BaMn$_2$OTe$_2$ [Imm2] | r2SCAN+rVV10 | ρ$_{calc}$: 5.21 g cm⁻³ | formation energy ΔE$_{cp}$ relative to the most competing phases: 18 meV atom⁻¹ | cohesion energy: 4.38 eV/atom
iron cobalt nickel silicide Fe$_3$Co$_2$NiSi$_2$ [P$\bar{4}$m2], temperature: 600 | r2SCAN meta-GGA (remark: without scattering by electrons or spins; metallic, and in good metals electrons carry most of the heat; the lattice part leaves out scattering by electrons, so may be too high) | largest principal value of the r2SCAN BTE lattice thermal conductivity tensor at 600 K: 5.52 W/mK | direction-averaged phonon thermal conductivity of the isotopically pure crystal at 600 K from the Boltzmann transport equation with r2SCAN: 5.51 W/mK | aa component of the lattice thermal conductivity tensor at 600 K (BTE with r2SCAN force constants): 5.45 W/mK | BTE-calculated b-direction phonon thermal conductivity κ$_{ph}$ at 600 K in r2SCAN: 5.45 W/mK | phonon thermal conductivity along the c axis at 600 K from r2SCAN Boltzmann transport calculations: 5.52 W/mK
HfZrRu$_2$ intermetallic [Fm$\bar{3}$m] | r2SCAN meta-GGA | magnetization M: 0.0 Bohr magnetons per atom
potassium tantalum selenide KTaSe$_3$ [P6$_3$/mmc], (10$\bar{1}$0) face | r2SCAN+rVV10 | vacuum work function: 4.7 eV
AlHf4S8 [F-43m] | r2SCAN+rVV10 | bulk modulus B$_0$: 79 GPa
Tb$_4$PtGa$_{12}$ intermetallic [Im$\bar{3}$m] | r2SCAN meta-GGA | V/N: 19 Å³/atom
Ca7Bi3O2 [Cmmm] | r2SCAN meta-GGA | V$_{zz}$(Bi): -7.75 10²¹ V/m² | field-gradient asymmetry (V$_{xx}$ − V$_{yy}$)/V$_{zz}$ at the Bi nucleus: 0.06 | max ν$_{NQR}$(²⁰⁹Bi): 13.2 MHz
copper iron selenide CuFeSe$_2$ [P$\bar{4}$2m] | Boltzmann equation in r2SCAN | relative coherence contribution to the lattice thermal conductivity at room temperature (BTE, r2SCAN): 1.00 % | r2SCAN average phonon linewidth-to-frequency ratio at room temperature: 1.7 %
SnGeTe$_2$ [P2/m] | AMSET without the carriers' screening of phonons (r2SCAN's bands fitted to HSE06's, with spin-orbit coupling) | electron POP scattering rate at 900 K (undoped crystal): 71.3 per ps
PbAs$_2$Te$_4$ [Pnma] | r2SCAN+rVV10 | calculated bandgap: 0.3 eV
Ca$_4$ZnGa$_3$ intermetallic [Pmm2] | r2SCAN meta-GGA | ρ$_{calc}$: 3.50 g cm⁻³ | formation energy ΔE$_{cp}$ relative to the most competing phases: 18 meV atom⁻¹ | cohesion energy: 2.75 eV/atom | electronic density of states at the Fermi level N(E$_F$): 0.50 per eV per atom
tungsten oxide WO$_3$ [P4/ncc], temperature: 600 | PET-OMAD, anharmonic (SCPH), on a structure that the potential relaxed and DFT didn't | lowest static phonon frequency in the supercell at 600 K (SCPH, machine-learned potential): 27 1/cm | static frequency of the softest cell-doubling mode at 600 K (SCPH, machine-learned potential): 27 1/cm | static-limit frequency of the softest q = 0 optical phonon at 600 K from SCPH with a machine-learned force field: 38 1/cm | lattice anharmonicity σ for thermal plus zero-point displacements at 600 K by SCPH with a machine-learning force field: 0.39 | MLIP-based SCPH volume V at T = 600 K: 13.86 Å³/atom | SCPH phonon free energy at 600 K using a machine learning interatomic potential: -43.0 meV atom⁻¹
lutetium niobium oxide LuNbO$_3$ [P2$_1$] | r2SCAN+rVV10 | V/N: 12 Å³/atom
CaGeO3 [R-3] | r2SCAN meta-GGA | magnetization M: 0.0 Bohr magnetons per atom
RbCuTeS$_3$ [Pmn2$_1$] | r2SCAN+rVV10 | G: 13 GPa | modulus of elasticity in tension: 33 GPa
Cs$_2$S$_2$O$_5$ [P2$_1$/m], (100) face | r2SCAN+rVV10 | specific surface energy: 0.2 J/m2
B2 YRh [Pm-3m] | phonons alone in PBEsol, at 300 K | electron mean free path at room temperature: 23.6 nm
barium strontium oxide Ba$_4$SrO$_4$ [R$\bar{3}$m] | r2SCAN meta-GGA | formation energy from the elements: -2.4 eV/atom
Ir3Bi2S2 [R-3m] | r2SCAN meta-GGA | ρ$_{calc}$: 12.66 g cm⁻³ | formation energy ΔE$_{cp}$ relative to the most competing phases: 214 meV atom⁻¹ | cohesion energy: 4.63 eV/atom | electronic density of states at the Fermi level N(E$_F$): 0.35 per eV per atom
sodium zinc antimonide NaZnSb [Pnma] | G₀W₀@r2SCAN (with r2SCAN's spin-orbit coupling added) | calculated lowest direct G₀W₀ quasiparticle gap including SOC: 0.84 eV | calculated minimum direct gap minus fundamental gap from G0W0 with spin-orbit coupling: 0.11 eV
vanadium molybdenum hydride V$_2$Mo$_3$H [I$\bar{4}$m2], (118) face | DFT (PBEsol) | vacuum work function: 4.0 eV
Ra$_2$TiSi$_2$O$_8$ [P4bm], temperature: 300 | r2SCAN meta-GGA | largest principal value of the r2SCAN BTE lattice thermal conductivity tensor at room temperature: 1.85 W/mK | direction-averaged phonon thermal conductivity of the isotopically pure crystal at room temperature from the Boltzmann transport equation with r2SCAN: 1.58 W/mK | relative weight of four-phonon processes in the scattering of heat-conducting phonons at room temperature (r2SCAN Boltzmann transport): 14.8 % | phonon MFP at 50% of cumulative κ$_L$ at room temperature from the Boltzmann transport equation with r2SCAN: 2.5 nm | aa component of the lattice thermal conductivity tensor at room temperature (BTE with r2SCAN force constants): 1.85 W/mK | BTE-calculated b-direction phonon thermal conductivity κ$_{ph}$ at room temperature in r2SCAN: 1.85 W/mK
Ac$_2$CuSbTe$_5$ [Pnma] | r2SCAN meta-GGA (remark: without LO-TO splitting) | top zone-centre optical mode: 186 1/cm
chalcopyrite NaPN$_2$, temperature: 300, mass of: Na, mass: 6.9 | Boltzmann equation in the hybrid HSE06, with Na's mass set to 6.9 | orientationally averaged κ$_{ph}$ at room temperature from the BTE with HSE06 force constants and an artificial mass for one element: 27.80 W/mK | maximum directional κ$_{lat}$ at room temperature from the phonon BTE with HSE06 force constants and an artificial mass for one element: 29.60 W/mK | HSE06 Boltzmann-transport lattice thermal conductivity κ$_l$ along the poorest-conducting direction at room temperature after mass substitution on one element: 24.20 W/mK | HSE06 BTE anisotropy factor of κ$_{lat}$ (max/min over directions) at room temperature with the mass of one atomic species changed: 1.22 | HSE06-BTE mean phonon thermal conductivity κ$_{ph}$ at room temperature with no isotope disorder and the mass of one element substituted: 27.81 W/mK | average fractional linewidth Γ/ω at room temperature from the HSE06 phonon BTE with a fictitious mass for one atomic species: 0.96 %
YAsO$_3$ [P2$_1$/c] | HSE06 hybrid DFT | calculated bandgap: 5.1 eV
calcium yttrium aluminum silicide CaYAlSi$_2$ [Pnma] | r2SCAN meta-GGA | electrical resistivity due to phonon scattering at room temperature in the direction of highest conductivity, calculated with r²SCAN: 25.36 μΩ cm | maximum-to-minimum directional resistivity ratio from the r²SCAN functional: 1.43 | r2SCAN electron-phonon resistivity at 77 K in the Ziman approximation: 2.87 μΩ cm | temperature coefficient of resistivity (TCR) due to electron-phonon scattering at room temperature, calculated with r2SCAN: 0.394 % per K | Drude relaxation time at room temperature (r2SCAN): 20.2 fs | r2SCAN plasma frequency: 2.89 eV
magnesium chloride MgCl$_2$ [Fd$\bar{3}$m] | PBE0 | V/N: 23 Å³/atom; vs measured: MgCl2 (P-3m1): volume = 22.68 Å³/atom (diffraction)
Sc$_5$GeSe$_5$ [C2/m], (001) face | r2SCAN meta-GGA | vacuum work function: 4.3 eV
Zn$_4$Ga$_3$B$_3$O$_{13}$ [P$\bar{4}$3n], (221) face | r2SCAN meta-GGA (remark: may be polar) | specific surface energy: 1.4 J/m2
cobalt nickel boride CoNiB [Fmmm], double counting: fixed, bands: r2scan, kelvin: 600 | r2SCAN+DMFT at 600 K with a fixed double counting | relative change in ρ at one-tenth of the assumed scattering rate: 74 %
AlSiS$_3$ [R$\bar{3}$] | HSE06+D3 | calculated lowest direct bandgap: 3.35 eV | ρ$_{calc}$: 2.75 g cm⁻³ | formation energy ΔE$_{cp}$ relative to the most competing phases: 27 meV atom⁻¹
mercury beryllium telluride HgBe$_4$Te$_5$ [I$\bar{4}$m2] | r2SCAN+rVV10 | V/N: 25 Å³/atom